Calculated properties

CoNa2GeO4 (Pc, #7) / r2SCAN+U (remark: the magnetic order is undecided) / largest atomic moment 2.50 μB / magnetisation 0.33 T / lead of parallel spins over the best other order 0.0 meV per magnetic atom [measured: CoNa2GeO4 (phase not stated): ordered moment 3 μB (for Co, 1.2 K)]
CsMn4N3 (P4/mmm) / r2SCAN meta-GGA / largest atomic moment 3.41 μB / magnetisation 0.00 T / lead of parallel spins over the best other order -656 meV per magnetic atom
FeMn2KS4 (P2/c, #13) / r2SCAN meta-GGA / largest atomic moment 3.88 μB / magnetisation 0.00 T / lead of parallel spins over the best other order -471 meV per magnetic atom
MnHgCs2Cl6 (R-3m, #166) / r2SCAN meta-GGA / largest atomic moment 4.39 μB / magnetisation 0.00 T / lead of parallel spins over the best other order -19 meV per magnetic atom
Zn2Gd (Imma, #74) / r2SCAN meta-GGA / largest atomic moment 7.24 μB / magnetisation 1.50 T / size of the spin polarisation at Fermi level 12 % / lead of parallel spins over the best other order 18 meV per magnetic atom
IrV2B2 (P4/mbm, #127) / r2SCAN meta-GGA / largest atomic moment 0.27 μB / magnetisation 0.15 T / size of the spin polarisation at Fermi level 62 % / lead of parallel spins over the best other order 1 meV per magnetic atom
KMnBO3 (P213) / r2SCAN+U / largest atomic moment 4.26 μB / magnetisation 0.00 T / lead of parallel spins over the best other order -36 meV per magnetic atom
Fe3Mn3MgSiP3 (P-6m2, #187) / DFT (PBE) / largest atomic moment 2.12 μB / magnetisation 0.76 T / size of the spin polarisation at Fermi level 8 % / lead of parallel spins over the best other order 11 meV per magnetic atom
FeSeI (Pmn21, #31) / r2SCAN+rVV10 / largest atomic moment 3.47 μB / magnetisation 0.00 T / lead of parallel spins over the best other order -355.2 meV per magnetic atom
CaY3H6 (R-3m) / r2SCAN meta-GGA / largest atomic moment 0.04 μB / magnetisation 0.03 T / size of the spin polarisation at Fermi level 14 % / lead of parallel spins over the best other order 44 meV per magnetic atom
Cr4Cs3O12 (R3, #146) / r2SCAN+rVV10 / largest atomic moment 2.40 μB / magnetisation 0.00 T / lead of parallel spins over the best other order -3 meV per magnetic atom
V5O11 (C2, #5) / r2SCAN meta-GGA / largest atomic moment 0.67 μB / magnetisation 0.06 T / size of the spin polarisation at Fermi level 52 % / lead of parallel spins over the best other order -11 meV per magnetic atom
zinc blende cobalt(II) oxide / r2SCAN+rVV10 / largest atomic moment 2.27 μB / magnetisation 0.00 T / lead of parallel spins over the best other order -148 meV per magnetic atom [measured: CoO (Fm-3m): ordered moment 3.8 μB (for Co, bulk)]
InMnAs (P4/nmm, #129) / r2SCAN meta-GGA / largest atomic moment 3.83 μB / magnetisation 0.00 T / size of the spin polarisation at Fermi level 0.0 % / lead of parallel spins over the best other order -304 meV per magnetic atom
Sr2Fe2O5 (Pmmm) / r2SCAN meta-GGA / largest atomic moment 3.49 μB / magnetisation 0.00 T / size of the spin polarisation at Fermi level 0.0 % / lead of parallel spins over the best other order -7.9 meV per magnetic atom [measured: Sr2Fe2O5 (Pnma): ordered moment 4.5 μB (for Fe, 77 K)]
PtGdGeH (P-6m2, #187) / r2SCAN meta-GGA / largest atomic moment 6.96 μB / magnetisation 0.00 T / size of the spin polarisation at Fermi level 0.0 % / lead of parallel spins over the best other order -4 meV per magnetic atom
MnSbO4 (I41md) / r2SCAN+rVV10 / largest atomic moment 3.41 μB / magnetisation 0.71 T / size of the spin polarisation at Fermi level 100 % / lead of parallel spins over the best other order 51.9 meV per magnetic atom
NiPaGe (Pnma, #62) / r2SCAN meta-GGA / largest atomic moment 0.49 μB / magnetisation 0.19 T / size of the spin polarisation at Fermi level 16 % / lead of parallel spins over the best other order 14 meV per magnetic atom
ferberite (iron tungstate) (P2/c, #13) / DFT (PBE) / largest atomic moment 3.31 μB / magnetisation 0.00 T / lead of parallel spins over the best other order -14.7 meV per magnetic atom [measured: ordered moment 4.75 μB (for Fe, 30 K, neutron powder diffraction)]
Cs4FeS2I2 (Immm) / r2SCAN meta-GGA / largest atomic moment 3.00 μB / magnetisation 0.00 T / lead of parallel spins over the best other order -370 meV per magnetic atom
VF2 (vanadium(II) fluoride) (Pbcn, #60) / r2SCAN+U / largest atomic moment 2.28 μB / magnetisation 0.00 T / lead of parallel spins over the best other order -8 meV per magnetic atom
Mn2LiGe (Cmcm, #63) / r2SCAN meta-GGA / largest atomic moment 3.82 μB / magnetisation 0.00 T / size of the spin polarisation at Fermi level 0.0 % / lead of parallel spins over the best other order -178 meV per magnetic atom
MnCuCs2F6 (P42/mnm, #136) / r2SCAN+U / largest atomic moment 4.04 μB / magnetisation 0.29 T / lead of parallel spins over the best other order 13 meV per magnetic atom
Li2CoSe2 (Ibam) / r2SCAN meta-GGA / largest atomic moment 2.30 μB / magnetisation 0.00 T / lead of parallel spins over the best other order -125 meV per magnetic atom